First-principles data

Formula, Symmetry, Functional, Result, measured
rhombohedral Ga3Pt3Mg, "R-3, no. 148", r2SCAN, shortest Pt–Ga bond length 2.51 Å; shortest Mg–Pt bond length 2.74 Å, -
NiIr2S4, Fd-3m, r2SCAN, elastic constant C11 142 GPa; elastic constant C12 70.6 GPa; elastic constant C44 47.1 GPa, -
rhombohedral Cs2B12I12, "R-3, no. 148", r²SCAN with spin–orbit coupling, energy separation of the spin-split valence bands 0.00 meV; linear-in-k valence-band spin-splitting parameter 0.00 eV Å; conduction-band spin splitting Δ_c 0.00 meV; conduction-band spin-splitting coefficient α 0.00 eV Å, -
orthorhombic CuCaGe2, "Cmcm, no. 63", r2SCAN, E_form -0.45 eV per atom, -
cubic CuEu, "Pm-3m, no. 221", r2SCAN, ħω_p 5.00 eV; square root of the mean-square Fermi velocity 4.65 ×10⁵ m/s; λ × ρ_0 10.2 ×10⁻¹⁶ Ω m²; transport spin polarization P_t -16 %, -
triclinic Ni5Se4O12Br2, "P-1, no. 2", r²SCAN+U, logarithmic derivative of the magnetic moment with respect to volume 0.05; bulk modulus (K) 54.5 GPa, -
tetragonal AgTbTe2, "P-421m, no. 113", r²SCAN+rVV10, bulk modulus 47 GPa, -
SrNi3Sn2, C2/m, r2SCAN, reflectance (λ = 450 nm) 38 %; reflectance (λ = 550 nm) 43 %; reflectance (λ = 633 nm) 50 %; reflectance (λ = 650 nm) 52 %, -
hexagonal FePO4, "P63mc, no. 186", r²SCAN+U, ab-plane effective electron mass 7.2 m0; electron effective mass along the c axis 4.3 m0, -
monoclinic ULiI4, "C2/m, no. 12", r²SCAN+rVV10, number of electrons in occupied 6d states per U atom 1.9; number of electrons in occupied 5f states per U atom 3.3; centroid of the occupied U 5f PDOS (E_VBM = 0) -0.11 eV; number of electrons in occupied 5p states per I atom 5.3; centroid of the occupied I 5p PDOS (E_VBM = 0) -3.15 eV, -
EuAgBi, P63/mmc, r²SCAN+rVV10, mean Eu Bader volume 22.0 Å^3; mean Ag Bader volume 24.8 Å^3; mean Bi Bader volume 36.6 Å^3, -
NH3, P213, r²SCAN+rVV10, electron DOS effective mass 0.50 m0; N_c at 300 K 9e+18 cm⁻³; ΔE to next CB 2.58 eV; effective mass of a hole (m*_h) 5.8 m0; density of states effective mass of holes 5.0 m0; N_V (300 K) 2.8e+20 cm⁻³, -
rhombohedral Pt2CsS3, "R-3m, no. 166", r²SCAN+rVV10, shortest Pt–S bond length 2.34 Å; shortest Cs–Pt bond length 3.56 Å, -
orthorhombic Hf3B3C, "Cmcm, no. 63", r2SCAN, number of electrons in occupied 5d states per Hf atom 2.9; number of electrons in occupied 2p states per B atom 2.5; number of electrons in occupied 2p states per C atom 3.4; C 2p-band center vs. E_F (occupied states) -3.15 eV, -
triclinic Ba2As6O11, "P1, no. 1", HSE06, calculated electronic band gap 4.49 eV, -
monoclinic Hg2TeBr3, "P21/c, no. 14", HSE06, calculated electronic band gap 2.68 eV, band gap = 2.03 eV (optical absorption edge)